Simulation summary

DFT (r2SCAN) gives WGaB in Cmcm a shear modulus μ of 142 GPa and a Young's modulus of elasticity of 358 GPa. DFT (r2SCAN) gives orthorhombic Mg4Ag11Be in Amm2 a shear modulus μ of 26 GPa and a Young's modulus of elasticity of 70 GPa. DFT (r2SCAN) gives Mg3BN3 in P4/mmm a shear modulus μ of 60 GPa and a Young's modulus of elasticity of 154 GPa. r²SCAN+U gives monoclinic Ba4Mn3Th(PO4)8 in C2/m a shear modulus μ of 36 GPa and a Young's modulus of elasticity of 91 GPa. r²SCAN+U gives monoclinic Li3NiFeSc3O8 in C2 a shear modulus μ of 90 GPa and a Young's modulus of elasticity of 224 GPa. r²SCAN+rVV10 gives hexagonal Y5Ge3 in P6_3/mcm a shear modulus μ of 57 GPa and a Young's modulus of elasticity of 137 GPa. DFT (PBEsol) gives K3BeF5 in I4/mcm a shear modulus μ of 18 GPa and a Young's modulus of elasticity of 46 GPa. DFT (r2SCAN) gives TaAs2 in C2/m a shear modulus μ of 106 GPa and a Young's modulus of elasticity of 255 GPa. r²SCAN+rVV10 gives Nb5Pb2Te2 in I4/mmm a shear modulus μ of 21 GPa and a Young's modulus of elasticity of 56 GPa. DFT (r2SCAN) gives tetragonal Al2CS in P-4m2 a shear modulus μ of 75 GPa. r²SCAN+U+rVV10 predicts that trigonal Mn(OH)F in P-3m1 has a shear modulus μ of 25 GPa and a Young's modulus of elasticity of 64 GPa. DFT (r2SCAN) gives tetragonal Hf9Pd4Au in P4/mmm a shear modulus μ of 53 GPa and a Young's modulus of elasticity of 141 GPa. DFT (r2SCAN) predicts that Tl2SiF6 in Fm-3m has a shear modulus μ of 6 GPa and a Young's modulus of elasticity of 17 GPa. r²SCAN+rVV10 gives chalcopyrite lithium aluminum ditelluride a shear modulus μ of 14 GPa and a Young's modulus of elasticity of 37 GPa. DFT (r2SCAN) predicts that trigonal La3MgGa3Ge2O14 in P321 has a shear modulus μ of 44 GPa and a Young's modulus of elasticity of 118 GPa. DFT (r2SCAN) gives hexagonal KIr6GeAs3 in P-6m2 a shear modulus μ of 60.2 GPa and a Young's modulus of elasticity of 165 GPa. r²SCAN+rVV10 predicts that rhombohedral NaLiMgSn2Se4 in R3m has a shear modulus μ of 20 GPa and a Young's modulus of elasticity of 52 GPa. DFT (r2SCAN) predicts that Mg8Ag7Bi in P4/mmm has a shear modulus μ of 21 GPa and a Young's modulus of elasticity of 57 GPa. r²SCAN+rVV10 gives tetragonal NaSr2La5Zn16Al8 in P4/mmm a shear modulus μ of 32 GPa and a Young's modulus of elasticity of 79 GPa. DFT (r2SCAN) predicts that monoclinic TlCo3S5 in C2/m has a shear modulus μ of 39 GPa and a Young's modulus of elasticity of 100 GPa. r²SCAN+rVV10 gives HgHfN2 in R-3m a shear modulus μ of 48 GPa and a Young's modulus of elasticity of 133 GPa. DFT (r2SCAN) gives tetragonal YPt8 in I4/mmm a shear modulus μ of 76 GPa and a Young's modulus of elasticity of 204 GPa. DFT (r2SCAN) predicts that orthorhombic Mn3B in Cmcm has a shear modulus μ of 117 GPa and a Young's modulus of elasticity of 261 GPa. DFT (r2SCAN) predicts that hexagonal ZrNi5 in P6/mmm has a shear modulus μ of 92 GPa and a Young's modulus of elasticity of 240 GPa. Measurements on ZrNi5 (F-43m) find a Young's modulus of 250.2 GPa (polycrystal, film, nanoindentation).